DFT results

crystal & space group & system & method & calculated smallest direct gap [eV] & measured \\
\hline
LiNa$_2$S$_3$ & Amm2 & (001)-plane biaxial strain: -1% & PBE & 1.642 & - \\
GaAl2As3 & P3m1 & - & LDA & 1.079 & - \\
InBAl$_4$N$_6$ & P3m1 & - & PBEsol & 1.275 & - \\
SnMgN$_2$ & R-3m & - & PBE0@PBE & 3.885 & SnMgN2 (alloy, Fm-3m): band gap = 2.3 eV \\